DFT results

## InGa$_2$P$_3$ (I$\bar{4}$m2, No. 119), neutral antisite phosphorus on the gallium sublattice, relative to the pure elements, supercell of 30 atoms
PET-OMat-S (machine-learned potential) results
formation energy: 2.5 eV

## MnPtSe$_2$S$_2$, sheet
PBE results
mean distance to the nearest neighbour: 2.416 Å
height between the outermost atoms: 2.893 Å
lattice constant a: 3.547 Å
lattice constant b: 6.147 Å
mean distance from S to its 3 nearest neighbours: 2.382 Å
mean distance from Se to its 3 nearest neighbours: 2.508 Å

## W$_2$S$_3$Se (P$\bar{3}$m1, No. 164), arsenic at the selenium position, 1/6 substitution
PBE+D3(BJ) results
lattice constant a: 3.190 Å
lattice constant c: 24.36 Å
mean distance from the doped site to its 3 nearest neighbours: 2.540 Å
change in volume per atom: -0.709 %

## VTiGe2 (Immm), (100) surface, 3.6 Å film
PET-MAD-S 1.6 (machine-learned potential) results
surface energy: 1.8 J/m2

## GaAl$_3$As$_4$(11$\bar{2}$0) (P$\bar{3}$m1, No. 164), t$_{film}$ = 5.6 Å
PBE results
remark: doubtful: it includes the strain energy of another functional's geometry
surface energy: 0.5 J/m2

## orthorhombic GeS, sheet, N = 3 layers
HSE06@PBE results
ionization energy: 5.2 eV
experiment: GeS (orthorhombic (GeS-type, Pnma)): ionisation energy 5.7 eV (photoemission)

## SrMg$_2$Bi$_2$ (P$\bar{3}$m1, No. 164)
HSE06 results
calculated smallest direct gap: 1.120 eV

## Co3NiSi4 (R3), Au substituting for Ni, 1 in 4
PBEsol results
substitution energy: 2.8 eV